Computed values

- B2 CoHf: vdW-DF (remark: not the ground state; doubtful: the cell isn't fully relaxed) V/N 16.1 Å^3/atom; vs experiment: volume = 15.84 Å³/atom (diffraction)
- Fe2TiO4 [I41/amd]: PBE+U total magnetic moment per atom 0.00 μ_B/atom; vs experiment: Fe2TiO4 (spinel, Fd-3m): saturation moment per atom = 0.0514 μB
- Pb2BiTaO6 [Amm2], -0.5% biaxial strain in the (001) plane: GGA-PBEsol hole effective mass (harmonic mean over directions) 0.599 m_e, energy difference ΔE with respect to the unstrained lattice 0.361 meV/atom, mean in-plane stress σ∥ (positive = tensile) -0.646 GPa
- LiHV2O6 [No. 146]: AM05 me* 2.26 m_e
- FeRuCo3Ni3 [P-4m2], -1% uniaxial strain along [100]: GGA-PBE total magnetic moment per atom 1.28 μ_B/atom
- Ge2N2O [No. 36]: r²SCAN maximum distance from N to its first-shell neighbors 1.834 Å
- indium(II) telluride (InTe) [No. 194]: PBE+D3 V/N 36.7 Å^3/atom; vs experiment: InTe (Fm-3m): volume = 29.22 Å³/atom (diffraction)
- NaSnClBr2 [P4/mmm]: GGA-PBE V/N 37.7 Å^3/atom
- ordered Ga0.5Al0.5P0.5Sb0.5 [No. 25]: LDA speed of sound (shear waves, polycrystal) 3.049 km/s, Debye temperature from elastic wave velocities 351.1 K
- ordered AlTe0.25Se0.25S0.5 [No. 156]: PBE+D3(BJ) (remark: doubtful) V/N 24.3 Å^3/atom
- CuAu-type In0.5Ga0.5P: GFN1-xTB (tight binding) elastic tensor component C44 42.19 GPa, isotropic Poisson ratio (VRH) 0.305, Vickers hardness (empirical model) 4.880 GPa, polycrystalline longitudinal sound velocity 5.207 km/s, speed of sound (shear waves, polycrystal) 2.757 km/s, Debye temperature from elastic wave velocities 317.8 K
- ordered ZrS0.4Se1.6 [No. 164]: PBE+D3(BJ) heat of formation -1.42 eV/atom
- ordered W0.5Mo0.5N [No. 164], (0001) plane strained biaxially by +1.6%: GGA-PBE V/N 10.4 Å^3/atom
- ZrPtS4 [No. 12], uniaxial strain ∥ [001]: +1.6%: rVV10 me* 0.39 m_e
- SrAl2Ag [No. 123]: PBE+D4 (remark: doubtful) average Fermi velocity 7.450 10⁵ m/s
- Zn2NCl [No. 156]: r2SCAN+D4 V/N 16.3 Å^3/atom
- B2NAs [No. 25]: GGA-PBE (remark: doubtful: it includes the strain energy of another functional's geometry) heat of formation 0.10 eV/atom
- GeSb2S4 [No. 119], at a pressure of 0.5 GPa: GGA-PBE V/N 23.3 Å^3/atom
- ordered AlP0.5As0.5 [No. 160]: MACE-MPA-0 (machine-learned potential) V/N 21.9 Å^3/atom
- BaZrPb2S7 [Imma]: GGA-PBEsol heat of formation -0.69 eV/atom
- ordered Ga0.5Al0.5As [No. 156], (0001) plane strained biaxially by -0.75%: GGA-PBEsol hole effective mass (harmonic mean over directions) 0.166 m_e, energy difference ΔE with respect to the unstrained lattice 1.383 meV/atom, mean in-plane stress σ∥ (positive = tensile) -1.258 GPa
- ordered InSe0.5S0.5 [No. 160]: LDA V/N 26.1 Å^3/atom
- TaSbO5 [No. 6]: r²SCAN computed smallest direct gap 2.239 eV
- TiSi2O6 [C2]: GGA-PBE shortest center-to-vertex distance in the Ti coordination polyhedron 1.813 Å, maximum distance from Ti to its first-shell neighbors 1.816 Å
- HfMn6Ga6 [No. 191], in the HfMn6Sn6 lattice: GGA-PBE DOS near EF (about ±0.4 eV) 0.895 states/eV per atom, spin polarization around the Fermi energy -30.29 %, maximum site-projected spin moment 2.639 μB
- Hf3ZrN4 [C2/m], -2% uniaxial strain along [001]: rev-vdW-DF2 DOS near EF (about ±0.2 eV) 0.289 states/eV per atom
- KBa4P3O [I4/mcm]: GGA-PBE hole effective mass (harmonic mean over directions) 0.828 m_e, Voigt–Reuss–Hill shear modulus 18.23 GPa, Hill Young's modulus EH 45.59 GPa, elastic tensor component C11 56.57 GPa, elastic tensor component C12 13.26 GPa
- SnGeSi2O8 [Imm2]: LDA me* 0.31 m_e
- Sc2In3Al2N7 [No. 160], uniaxial strain ∥ [0001]: +1.5%: PET-OMat-S (machine-learned potential) V/N 11.4 Å^3/atom
- Ti3Nb3Al2C4 [No. 164], (10-10) plane strained biaxially by -3%: GGA-PBE unit cell dimension c 18.35 Å, density 5.770 g/cm³, mean NN distance 2.229 Å, shortest center-to-vertex distance in the Nb coordination polyhedron 2.140 Å, maximum distance from Nb to its first-shell neighbors 2.231 Å, strain perpendicular to the (10-10) plane 1.608 %
- vanadium(IV) oxide (VO2) [No. 139]: r²SCAN heat of formation -2.55 eV/atom; vs experiment: V2O4 (α, P21/c): formation enthalpy = -341.1 kcal/mol (298 K)
- Co2PF [No. 166], at a pressure of 6 GPa: GGA-PBEsol volume change -3.128 %